DFT results

TiFe4Zn [F-43m] / r2SCAN / site moments (Ti): -1.23 μB / site moments (Fe): 2.44 μB / site moments (Zn): -0.11 μB
La2CoPtGe4 [Amm2] / r2SCAN (remark: metallic, and in good metals electrons carry most of the heat) / bulk over shear modulus: 1.95 / longitudinal sound speed: 4.37 km/s / transverse sound speed: 2.41 km/s / mean sound speed: 2.69 km/s / Debye temperature: 294 K / minimum lattice thermal conductivity: 0.69 W/(m K)
Ra2NbF8 [Cm] / HSE06 / calculated least direct gap: 2.35 eV
SrBiS2F [P4/nmm] / HSE06 / calculated band gap: 1.22 eV [observed: band gap = 1.07 eV (tetragonal layered, powder, optical absorption)]
MgNpS3 [P21/m] / r2SCAN / distance to the next valence band of its spin: 0.34 eV
MgIr3In2 [P4/mmm] / r2SCAN / reflectance (450 nm): 46 % / reflectance (550 nm): 52 % / reflectance (633 nm): 54 % / reflectance (650 nm): 54 %
SrCaPtAg [F-43m] / r2SCAN / interband ε2 (0.5 eV): 16 / interband ε2 (0.75 eV): 6.5 / interband ε2 (1 eV): 7.3 / interband ε2 (1.25 eV): 9.9 / interband ε2 (1.5 eV): 15 / interband ε2 (2 eV): 14
Na3Sr(BO3)2 [P-3m1] / r2SCAN / site moments (O): 0.12 μB
La6CoPd2Pt [P21/c] / r2SCAN / energy of formation: -0.57 eV per atom
mercury(II) tetrathiocyanatocobaltate(II) [I-4] / r2SCAN / mean Bader basin volume (Hg): 24.1 Å³ / mean Bader basin volume (Co): 11.5 Å³ / mean Bader basin volume (C): 11.6 Å³ / mean Bader basin volume (N): 20.1 Å³ / mean Bader basin volume (S): 29.5 Å³
Sc2Cr2O7 [C2/m] / r2SCAN+U / electron density of states mass: 8.2 m_e / effective density of conduction states at 300 K: 5.9e+20 per cm³ / distance to the next conduction band of its spin: 0.02 eV / hole mass: 10 m_e / hole density of states mass: 14 m_e / effective density of valence states at 300 K: 1.3e+21 per cm³
La2AuGa2 [C2/m] / r2SCAN / energy of formation: -0.79 eV per atom
Ca3Ti2O7 [I4/mmm] / r2SCAN shifted to the HSE06 gap / refractive index at 589 nm (across c): 2.17 / refractive index at 589 nm (along c): 2.21 [observed: Ca3Ti2O7 (Cmc21): refractive index = 2.22 (at 589 nm, in the basal plane), refractive index = 2.16 (at 589 nm, along c)]
IrCu2Ga8 [C2/m] / r2SCAN / states at Fermi level with spin-orbit coupling: 0.29 per eV per atom
YAgTe2 [Amm2] / r2SCAN+rVV10 / colour CIELAB (L*): 66 / colour CIELAB (a*): -5 / colour CIELAB (b*): 4 / colour CIELAB (C*): 6
BaCu4Ge2 [Cmmm] / r2SCAN / field gradient Vzz (Ba): -4.69 ×10²¹ V/m² / field gradient's asymmetry (Ba): 0.35 / quadrupole coupling size (Ba): 26.8 MHz / highest NQR line (Ba): 13.7 MHz / field gradient Vzz (Ge): 5.62 ×10²¹ V/m² / field gradient's asymmetry (Ge): 0.62
Sc2Zr5O13 [R3] / r2SCAN / electrons per atom (filled shells, Sc 3d): 1.1 / band centre from the valence band top (filled shells, Sc 3d): -2.56 eV / electrons per atom (filled shells, Zr 4d): 1.7 / band centre from the valence band top (filled shells, Zr 4d): -3.31 eV / electrons per atom (filled shells, O 2p): 4.9 / band centre from the valence band top (filled shells, O 2p): -2.20 eV
Cs2CaVCl6 [Fm-3m] / r2SCAN+U+rVV10 / net moment: 0.00 μB per atom
SrSnOTe [Pnma] / r2SCAN+rVV10 / energy above hull: 57 meV/atom / cohesive energy: 4.43 eV/atom / density: 5.63 g/cm³ / formation energy with spin-orbit coupling: -1.732 eV/atom
Y4IrZn3 [P4/mmm] / r2SCAN / resistivity times mean free path along worst axis: 19.8 ×10⁻¹⁶ Ω m²
Ca2Mg2As2O [I4/mmm] / r2SCAN / mean Bader basin volume (Ca): 13.8 Å³ / mean Bader basin volume (Mg): 5.5 Å³ / mean Bader basin volume (As): 39.3 Å³ / mean Bader basin volume (O): 15.4 Å³
Ca12MgZn6 [Im-3] / r2SCAN / elastic constant (C11): 40.7 GPa / elastic constant (C12): 17.7 GPa / elastic constant (C44): 10.8 GPa
NaYSi2O6 [P21/c] / r2SCAN / field gradient Vzz (Na): 1.17 ×10²¹ V/m² / field gradient's asymmetry (Na): 0.45 / quadrupole coupling size (Na): 2.94 MHz / highest NQR line (Na): 1.52 MHz / field gradient Vzz (Y): -3.59 ×10²¹ V/m² / field gradient's asymmetry (Y): 0.84
ZrTeSeS [P21/m] / r2SCAN+rVV10 / mean Bader basin volume (Zr): 13.2 Å³ / mean Bader basin volume (Te): 33.7 Å³ / mean Bader basin volume (Se): 27.4 Å³ / mean Bader basin volume (S): 23.8 Å³